Simulation summary

| formula | symmetry | system | method | remark | result | experiment |
|---|---|---|---|---|---|---|
| tetragonal Zr3ZnAl2 | P4/mmm | - | DFT (r2SCAN) | - | atomic volume 18.9 A^3/atom | - |
| orthorhombic Ag3CuNi2Sn2 | Amm2 | - | DFT (PBEsol) | - | bulk modulus K 127 GPa | - |
| cubic SrAu2 | Fd-3m | constrained to the SrPd2 lattice | WC | - | DOS within ~0.2 eV of EF 0.576 states/eV per atom | - |
| tetragonal ScAgW2O8 | I-4m2 | under 7.5 GPa pressure | DFT (r2SCAN) | - | atomic volume 13.0 A^3/atom | - |
| orthorhombic Ta2NbWRu2 | Cmmm | uniaxial ε_[001] = +3%, ε⊥ = 0 | r²SCAN-L | - | DOS within ~0.2 eV of EF 0.691 states/eV per atom | - |
| orthorhombic Na4Br3Cl | Amm2 | - | DFT (PBEsol) | - | atomic volume 34.8 A^3/atom | - |
| B20 MnGe | - | - | rMS-RPBEl | - | DOS within ~0.2 eV of EF 0.518 states/eV per atom; spin polarisation in the vicinity of the Fermi level -12.52 %; maximum local spin moment 2.512 Bohr magnetons | ordered moment = 1.83 μB (B20 cubic, for Mn, 10 K, neutron powder diffraction) |
| GaAl3As3Sb | P3m1 | +2.4% biaxial strain in the (0001) plane, other dimensions held | DFT (PBEsol) | without LO-TO splitting | highest phonon wavenumber at q = 0 (without LO–TO splitting) 347 cm⁻¹ | - |
| tetragonal Sr2FeO2F2 | I4/mmm | -3.6% uniaxial strain parallel to [110] | PBEsol+SOC | - | DOS within ~0.2 eV of EF 0.313 states/eV per atom; maximum local spin moment 2.904 Bohr magnetons; maximum magnitude of the site-projected orbital moment 0.039 Bohr magnetons | - |
| tetragonal B4AsSb3 | I-42m | - | DFT (r2SCAN) | - | atomic volume 16.8 A^3/atom | - |
| Zn4Cd2Te5Se | Cm | - | GW (G0W0@HSE06) | - | theoretical VBM–CBM gap 2.01 eV | - |
| RbIn2ClBr2 | I4/mmm | - | DFT (r2SCAN) | - | crystal density 3.885 g/cm3; average nearest-neighbor distance ⟨dNN⟩ 3.270 angstrom; a 4.674 angstrom; cell parameter along the c axis 19.97 angstrom; average distance from the Rb site to its 6 nearest neighbors 3.353 angstrom | - |